{"formula": "Ti4O5", "sg": "I4/m, no. 87", "xc": "DFT (PBE)", "volume per atom [Å^3/atom]": 10.2}
{"formula": "SnSi3O8", "sg": "P2/m, no. 10", "xc": "SevenNet-0 (machine-learned potential)", "volume per atom [Å^3/atom]": 9.1}
{"formula": "SnGeSi2O8", "sg": "C2, no. 5", "xc": "DFT (PBE)", "volume per atom [Å^3/atom]": 16.2}
{"formula": "lithium nitride hydride", "sg": "I41/a, no. 88", "xc": "DFT (PBEsol)", "volume per atom [Å^3/atom]": 9.5, "expt.": "volume = 9.79 Å³/atom (293 K, diffraction)"}
{"formula": "Cd4S2TeSe", "sg": "I-42m, no. 121", "xc": "Stillinger-Weber (force field)", "volume per atom [Å^3/atom]": 27.7}
{"formula": "L10 MnGa", "sg": "P4/mmm, no. 123", "xc": "PET-OMat-S (machine-learned potential)", "volume per atom [Å^3/atom]": 13.5}
{"formula": "spinel cadmium chromium selenide", "sg": "Fd-3m, no. 227", "xc": "PBEsol+U", "volume per atom [Å^3/atom]": 22.5, "expt.": "volume = 22.07 Å³/atom (diffraction)"}
{"formula": "scheelite lanthanum niobate", "xc": "vdW-DF", "volume per atom [Å^3/atom]": 15.1, "expt.": "LaNbO4 (C2/c): volume = 13.85 Å³/atom (diffraction)"}
{"formula": "face-centered cubic ruthenium metal", "xc": "DFT (PBE)", "volume per atom [Å^3/atom]": 13.8, "expt.": "Ru (P63/mmc): volume = 13.57 Å³/atom (diffraction)"}
{"formula": "body-centered cubic strontium", "xc": "DFT (PBE)", "volume per atom [Å^3/atom]": 53.8, "expt.": "Sr (Fm-3m): volume = 56.32 Å³/atom (diffraction)"}
{"formula": "NiCu2Al", "sg": "P3m1, no. 156", "xc": "DFT (PBE)", "volume per atom [Å^3/atom]": 12.4}
{"formula": "WMoN2", "sg": "Imm2, no. 44", "xc": "DFT (PBEsol)", "volume per atom [Å^3/atom]": 10.0}
{"formula": "Sn2SSe", "sg": "P21/m", "xc": "PBE+rVV10L", "volume per atom [Å^3/atom]": 25.7}
{"formula": "AlB2N3", "sg": "Imm2, no. 44", "xc": "PET-OMAD-S+D3(BJ) (machine-learned potential)", "volume per atom [Å^3/atom]": 7.2}
{"formula": "In2Ga2As3P", "sg": "Cm, no. 8", "xc": "DFT (PBEsol)", "volume per atom [Å^3/atom]": 24.8}
{"formula": "Ga3AlP2As2", "sg": "Pm", "xc": "GFN1-xTB (tight binding)", "volume per atom [Å^3/atom]": 22.7}